Calculated properties

We ran rVV10 on CuMoO$_{4}$-III(100) surface (13.9 Å thick layer) (remark: not the ground state) and found that its largest atomic spin magnetic moment is 0.595 Bohr magnetons.

We ran HISS on the (11-20) surface of KGdS2 (R-3m) (4.0 Å film) and found that its largest atomic spin magnetic moment is 7.009 Bohr magnetons.

We ran HSE06 on substitutional N on the O site in La$_{2}$O$_{3}$ (R$\bar{3}$c) (1/18 substitution) (remark: doubtful) and found that its largest atomic spin magnetic moment is 0.784 Bohr magnetons.

When beta-RbCrCl$_{3}$(100) surface (12.0 Å thick layer) is calculated with HSE06 (remark: not the ground state), the largest atomic spin magnetic moment is 3.618 Bohr magnetons.

We ran HISS on Ca2CuFeO3S (P4/nmm) and found that its largest atomic spin magnetic moment is 4.090 Bohr magnetons. Experimentally, Ca2CuFeO3S (P-42m) has an ordered moment of 3.78 μB (for Fe, 8 K, neutron powder diffraction).

When Ni$_{2}$PtF$_{8}$(001) surface (C2/m) (4.2 Å thick layer) is calculated with PBEsol (remark: not the ground state), the largest atomic spin magnetic moment is 1.586 Bohr magnetons.

We ran TASK on tetragonal FeMoO4Cl (P4/nmm, tetragonal) (remark: not the ground state) and found that its largest atomic spin magnetic moment is 4.194 Bohr magnetons.

We ran PBEsol+U on substitutional W on the Mo site in VMoO$_{5}$ (P4/n) (1/4 substitution) and found that its largest atomic spin magnetic moment is 0.993 Bohr magnetons.